Computed values

Al2GaP3, thin film exposing the (010) face, about 12 Å thick ({110} on the underlying cubic axes), with As for the outermost P by HSE06@PBE => calculated energy band gap 1.77 eV
CdGeO7SiSn (space group P1, No. 1) by HSE03 => calculated energy band gap 3.55 eV
wurtzite SiGe (space group P63mc), (10-10) surface, 10.2 Å film, hydrogen-capped by HSE06@PBE => calculated energy band gap 1.47 eV [measured: Si0.5Ge0.5 (alloy, amorphous): optical gap = 1.43 eV (film, hydrogenated a-Si,Ge:H, about 50 at.% Ge, magnetron sputtered, Tauc plot)]
boron nitride (space group P-6m2, No. 187), 2D sheet, 1 layer by DFT (LDA) => calculated energy band gap 4.61 eV [measured: BN (P-6m2): optical gap = 5.83 eV (film, 1 layer, UV-vis absorption)]
polar orthorhombic hafnium oxide (space group Pca2_1, No. 29) by DFT (PBE) => calculated energy band gap 4.43 eV [measured: HfO2 (phase not stated): band gap = 5.8 eV (approximate value)]
GeO4Ti (space group Cmmm, No. 65), (010) surface plane, 9.6 Å film by hybrid DFT (HSE06) => calculated energy band gap 2.31 eV
ordered W0.75Mo0.25S1.75Te0.25 (space group Cm, No. 8) by r2SCAN+D3(BJ) => calculated energy band gap 1.04 eV
GaTa3 (space group Pm-3n, No. 223) by PBEsol+SOC => calculated energy band gap 0.00 eV
2H-SnS2 (space group P-3m1), sheet, 1 layer by r2SCAN+D3(BJ)-ATM => calculated energy band gap 1.97 eV [measured: SnS2 (P-3m1): band gap = 2.27 eV (monolayer)]
PdNiGe2 (space group Pmn21), (100) surface, 14.3 Å film by DFT (PBE) => calculated energy band gap 0.00 eV
ordered CdS0.25Se0.25Te0.5 (space group R3m, No. 160), (11-20) surface plane, 6.6 Å film by hybrid DFT (HSE06) => calculated energy band gap 2.31 eV
α-germanium selenide by HSE06@PBE => calculated energy band gap 1.09 eV [measured: band gap = 1.16 eV (orthorhombic)]
Bi2GeTe4 (space group R-3m, No. 166), 2D sheet, 2 layers by rev-vdW-DF2 => calculated energy band gap 0.68 eV [measured: bulk Bi2GeTe4 (R-3m): band gap = 0.23 eV]
wurtzite AlAs (space group P63mc), (11-20) surface, 10.0 Å film by HSE06@PBE => calculated energy band gap 2.21 eV [measured: bulk AlAs (F-43m): band gap = 2.17 eV (indirect, approximate)]
HfZrS4 (space group P21/c), (010) surface, 6.3 Å film by DFT (PBEsol) => calculated energy band gap 2.17 eV
rutile titanium dioxide (space group P4_2/mnm, No. 136), (100) surface plane, 4.6 Å film by optB86b-vdW => calculated energy band gap 3.15 eV [measured: bulk TiO2 (rutile, P42/mnm): band gap = 3.0 eV (direct)]